First-principles data

Task: estimate the r²SCAN result for Ba24AuIn16P31 (P1, no. 1).
Answer: ρ 4.75 g/cm^3 and decomposition energy (negative if stable) 14 meV per atom

Task: estimate the r²SCAN result for the (11-1) surface of Gd2Zr2O7 (Cc) (remark: perhaps lowered by a distortion).
Answer: surface energy per unit area 1.17 J m-2

Q: What does r²SCAN give for Ni3CuGaGe (P-6m2, no. 187)?
A: The heat of formation is -0.17 eV atom⁻¹.

Q: What does HSE06 give for Ag4Zn4Sn3O12 (P3m1, no. 156)?
A: The magnetization M is 0.00 μ_B/atom.

Task: estimate the r²SCAN result for Ra3AcHf2Zr2O12 (Pn-3m, no. 224).
Answer: ρ 9.06 g/cm^3, decomposition energy (negative if stable) 33 meV per atom, cohesive energy 6.83 eV atom⁻¹ and density of states at the Fermi level 0.19 per eV per atom

Q: What does r²SCAN give for tantalum phosphide (I4_1md, no. 109)?
A: The magnetization M is 0.00 μ_B/atom.

Q: What does r²SCAN give for NiPt5 (I4/mmm, no. 139)?
A: The magnetization M is 0.37 μ_B/atom.

Q: What does r²SCAN give for a Ti6Ru3ZnAl2(101) slab (I4/mmm, no. 139)?
A: The surface energy per unit area is 1.94 J m-2.

Q: What does r²SCAN give for Ti9Si5Te2 (P42/mcm)?
A: The volume per atom is 16.4 Å^3/atom.

Q: What does an optimally tuned hybrid (PBE-based) give for yttrium oxyorthogermanate (C2/c, no. 15)?
A: The tuned fraction of short-range exact exchange is 27.9 % and the second central moment of the Wannier function used in the tuning procedure is 1.24 Å².

Task: estimate the r²SCAN+D4 result for germanium(IV) sulfide (P4_2/nmc, no. 137).
Answer: volume per atom 22.4 Å^3/atom
In experiments on GeS2 (I-42d), the volume is 22.88 Å³/atom (diffraction).

Task: estimate the r²SCAN result for KAl11O16(OH)2 (R-3m, no. 166).
Answer: ρ 3.30 g/cm^3, decomposition energy (negative if stable) 20 meV per atom and cohesive energy 6.04 eV atom⁻¹

Q: What does PBEsol give for sapphire (aluminum oxide)?
A: The magnetization M is 0.00 μ_B/atom.

Task: estimate the r²SCAN result for a PdTi8Ge4Te8(0001) slab (R-3m, no. 166).
Answer: electron work function 4.83 eV

Task: estimate the HSE06 result for La2YAlO6 (Cmc2_1, no. 36).
Answer: computed minimum direct band gap 5.64 eV

Task: estimate the r²SCAN result for a K4Cu2Te2S(111) slab (Pbcn, no. 60).
Answer: ionization potential (IP) 3.43 eV